We ran r2SCAN+D4 on orthorhombic Ba$_{2}$YCu$_{3}$O$_{7}$ (Pmmm, no. 47) (remark: the same as without the splitting, since it is a metal in r²SCAN+D4) and found that its ω$_{max}$(Γ) with LO-TO splitting is 584 cm-1.

We ran HSEsol on rutile SnO$_{2}$ (remark: without LO-TO splitting) and found that its maximum zone-center phonon frequency (no LO-TO splitting) is 792 cm-1. As measured, it has a highest zone-centre phonon of 777 cm⁻¹ (rutile, single crystal, B2g mode).

When monoclinic CrF$_{2}$ (P2$_{1}$/c, no. 14) is calculated with r2SCAN+rVV10, the V/N is 12.8 Å^3/atom. In the lab, it shows a volume of 12.96 Å³/atom (diffraction).

We ran r2SCAN0 on BaMnF4 (Cmc21) and found that its a is 4.221 angstrom, its lattice parameter b is 15.045 angstrom and its unit cell dimension c is 5.947 angstrom. In the lab, it shows a = 4.22 Å (on the paper's own axes).

When wolframite-type ZnWO$_{4}$ is calculated with BEEF-vdW, the V/N is 11.5 Å^3/atom. As measured, it has a volume of 11.07 Å³/atom (293 K, diffraction).

When calcium ferrite-type SrIn$_{2}$O$_{4}$ (at the r2SCAN geometry) is calculated with CAM-B3LYP, the theoretical band-gap energy is 6.49 eV. Experiment gives it a band gap of 3.6 eV (tunnel structure).

We ran HSE06+D3 on monoclinic Bi$_{3}$O$_{4}$Cl (C2/c, no. 15) and found that its a is 19.017 angstrom, its lattice parameter b is 5.610 angstrom, its unit cell dimension c is 5.647 angstrom and its beta is 105.89 degrees.

When tetragonal InPS$_{4}$ (I$\bar{4}$, no. 82) is calculated with r2SCAN+D3, the a is 5.650 angstrom and the unit cell dimension c is 9.037 angstrom. Experiment gives it a = 5.623, c = 9.058 Å (diffraction).

When zincochromite (ZnCr$_{2}$O$_{4}$) is calculated with HSE06+D3 (remark: in its own antiferromagnetic order), the magnetic moment per atom is 0.00 μ_B/atom.

When cubic CoSe2 (Pa-3) is calculated with MS2, the longitudinal sound velocity is 4.74 km/s, the transverse acoustic velocity is 2.78 km/s and the Debye temperature (Θ$_{D}$) is 359 K. Experimentally, it has a Debye temperature of 345 K (calorimetric, low-temperature specific heat).

When tetragonal BiOCl (P4/nmm) is calculated with r2SCAN+rVV10 (remark: the highest polar mode's), the zone-center TO phonon frequency is 488 cm-1.

When AgTaO3 (R3c) is calculated with PBE0, the theoretical band-gap energy is 4.29 eV.

We ran r2SCAN+rVV10 on K2S (Fm-3m) and found that its atomisation energy per atom is 2.91 eV atom⁻¹. Experiment gives it a cohesive energy of 2.89 eV per atom (heats of formation).

When BaSrTi2O6 (Fm-3m) is calculated with r2SCAN+D3, the a is 7.880 angstrom.

When parawollastonite-type CdSiO$_{3}$ is calculated with PBE, the formation energy is -2.11 eV atom⁻¹. When it is measured, the formation enthalpy is -1189 kJ/mol, or -2.465 eV/atom (monoclinic, 298 K).

When Sr2Nb2O7 (Cmc21) is calculated with HSEsol (remark: of the electrons alone, at long wavelengths), the refr. index is 2.04 and the refractive index anisotropy (Δn) is 0.0973. Experimentally, Sr2Nb2O7 (Cmc21) has a refractive index of 2.06 (at 589 nm, least principal value).

When β-Ga$_{2}$Se$_{3}$ is calculated with r2SCAN+D4, the a is 6.682 angstrom, the lattice parameter b is 11.720 angstrom, the unit cell dimension c is 6.661 angstrom and the beta is 108.72 degrees. Measurements on Ga2Se3 (Cc) find a = 6.661, b = 11.652, c = 6.649 Å (X-ray powder diffraction, on the paper's own axes).

When Fe2P-type Ni$_{2}$P is calculated with r2SCAN+D3, the local spin moment on Ni is 0.00 μB.

We ran BLYP on B1 RbH and found that its theoretical band-gap energy is 3.06 eV. Experiment gives it an optical gap of 4.91 eV (at an unstated temperature, by optical transmission).

When Si is calculated with OFR2, the theoretical band-gap energy is 0.69 eV. When it is measured, the band gap is 1.1 eV (bulk).

We ran r2SCAN on iseite (Mn$_{2}$Mo$_{3}$O$_{8}$) and found that its local spin moment on Mn is 4.07 μB and its local spin moment on Mo is 0.01 μB. Experiment gives Mn2Mo3O8 (P63mc) an ordered moment of 4.2 μB (for Mn, with the two Mn sites' moments constrained to be equal, at 2 K, by neutron diffraction, on a powder).

When orthorhombic K$_{3}$SbS$_{4}$ is calculated with r2SCANh, the ω$_{max}$(Γ) with LO-TO splitting is 397 cm-1.

When orthorhombic Ba$_{2}$GdInTe$_{5}$ (Cmc2$_{1}$, no. 36) is calculated with LAK, the V/N is 39.5 Å^3/atom. In experiments on Ba2GdInTe5 (Cmc21), the volume is 35.32 Å³/atom (153 K, diffraction).

When strontium hexaferrite (SrFe$_{12}$O$_{19}$) is calculated with LDA, the theoretical band-gap energy is 0.00 eV. Experimentally, it has a smallest direct gap of 1.7 eV.